We ran r²SCAN+D4 on cristobalite-type NOP (I2₁2₁2₁, no. 24) (uniaxial strain ε = -1.6% along [100]) and found that its calculated direct gap Eg,dir is 6.270 eV.

We ran mTASK on GeSi3 (P2/m) and found that its calculated direct gap Eg,dir is 1.366 eV.

We ran hybrid DFT (HSE06) on tetragonal Al₂N₄SiZn (I4̄2m, no. 121) (with the lattice vectors of ZnAl₂GeN₄) and found that its calculated direct gap Eg,dir is 4.787 eV.

When rhombohedral Al₃GaN₄ (R3m, no. 160) is calculated with N12-SX, the calculated direct gap Eg,dir is 4.632 eV. Measurements on Al0.75Ga0.25N (alloy, wurtzite, P63mc) find a band gap of 5.25 eV (film, 300 K, deep-UV photoluminescence).

We ran hybrid DFT (HSE06) on rhombohedral CaRaSe₂ (R3̄m, no. 166) and found that its calculated direct gap Eg,dir is 3.324 eV.

When NaScO2 (I41/amd) is calculated with r²SCANh, the calculated direct gap Eg,dir is 4.982 eV.

When tetragonal HfO₄Zr (I4̄m2, no. 119) is calculated with hybrid DFT (HSE06), the calculated direct gap Eg,dir is 5.942 eV.

We ran DFT (r2SCAN) on monoclinic GeLi₂Se₄Th (P2/m, no. 10) and found that its calculated direct gap Eg,dir is 1.606 eV.

We ran hybrid DFT (HSE06) on orthorhombic AlBGaP₃ (C222₁, no. 20) and found that its calculated direct gap Eg,dir is 2.159 eV.

When monoclinic LaO₈Ta₂Y (P2, no. 3) (-2.4% biaxial strain parallel to (001)) is calculated with r²SCAN+D3(BJ), the calculated direct gap Eg,dir is 4.766 eV.

We ran hybrid DFT (HSE06) on orthorhombic FrI₄K₃ (Cmmm, no. 65) and found that its calculated direct gap Eg,dir is 4.644 eV.

We ran HISS+SOC on cubic H₆Rb₃Rh (Fm3̄m, no. 225) (uniaxial strain ε = -1.6% along [110]) and found that its calculated direct gap Eg,dir is 5.163 eV.

When O₄SiZn₂-II (under an applied pressure of 3 GPa) is calculated with DD-r²SCANH, the calculated direct gap Eg,dir is 6.601 eV. Measurements on O4SiZn2 (willemite, R-3) at ambient pressure find a band gap of 5.4 eV.

When trigonal GeI₆SbTl (P312, no. 149) is calculated with hybrid DFT (HSE06), the calculated direct gap Eg,dir is 2.291 eV.

We ran hybrid DFT (HSE06) on monoclinic Cl₂FLu (C2/c, no. 15) (under an applied pressure of 8 GPa) and found that its calculated direct gap Eg,dir is 6.398 eV.

We ran hybrid DFT (HSE06) on MgZn4SeTe4 (R3m) (at 1 GPa) and found that its calculated direct gap Eg,dir is 1.758 eV.

When LaAlTa2O8 (P2/m) is calculated with RS-DDH, the calculated direct gap Eg,dir is 4.494 eV.

We ran r²SCANh on beta-cristobalite O₂Si (I4̄2d, no. 122) (+1.2% shear, axes [110] and [001]) and found that its calculated direct gap Eg,dir is 7.424 eV. Experimentally, unstrained O2Si (P42/mnm) has an optical gap of 8.75 eV (single crystal, 290 K, optical absorption threshold).

We ran DD-r²SCANH on Li4BaSb2 (R-3m) and found that its calculated direct gap Eg,dir is 1.999 eV.

We ran DFT (LDA) on tetragonal O₄SnZr (I4̄m2, no. 119) and found that its calculated direct gap Eg,dir is 3.397 eV.

When rhombohedral HgMgO₂ (R3̄m, no. 166) is calculated with vdW-DF-C09, the calculated direct gap Eg,dir is 2.195 eV.

We ran HISS on RbTaF6 (Fm-3m) (+2% uniaxial strain along [001], other dimensions held) and found that its calculated direct gap Eg,dir is 9.871 eV.

We ran hybrid DFT (HSE06) on Ca6ZrO8 (Fm-3m) and found that its calculated direct gap Eg,dir is 5.773 eV.

When tetragonal Ba₂N₄TiZr (P4mm, no. 99) (ε_biax = +2.4% in the (001) plane, all other strains zero) is calculated with DFT (r2SCAN), the calculated direct gap Eg,dir is 1.223 eV.

We ran mBJ on triclinic C₂N₂O₂Sn (P1̄, no. 2) and found that its calculated direct gap Eg,dir is 4.543 eV.

When orthorhombic GeSi₉ (Imm2, no. 44) is calculated with GW (G₀W₀@PBE), the calculated direct gap Eg,dir is 1.219 eV.

When monoclinic CdCu₂O₈V₂Zn (C2/m, no. 12) is calculated with r²SCAN+D3(BJ)-ATM, the calculated direct gap Eg,dir is 1.294 eV.

When zinc-blende OZn (+2.25% shear, axes [001] and [110]) is calculated with HSE12, the calculated direct gap Eg,dir is 2.851 eV. When unstrained OZn (zinc blende, F-43m) is measured, the band gap is 3.27 eV.

We ran DFT (LDA) on orthorhombic AsPSr₃ (Pmmn, no. 59) and found that its calculated direct gap Eg,dir is 0.853 eV.

We ran PBEsol+D3 on monoclinic Al₂As₅BGaIn (Cm, no. 8) (+1% biaxial strain parallel to (001)) and found that its calculated direct gap Eg,dir is 0.550 eV.

We ran vdW-DF3-opt1 on tetragonal LaO₄V (I4₁/a, no. 88) (under an applied pressure of 1.5 GPa) and found that its calculated direct gap Eg,dir is 3.244 eV.

When delafossite CuO₂Sc (R3̄m, no. 166) is calculated with hybrid DFT (HSE06), the calculated direct gap Eg,dir is 3.652 eV. As measured, it has an optical gap of 3.88 eV (3-layer polytype, powder, UV-vis absorption spectra).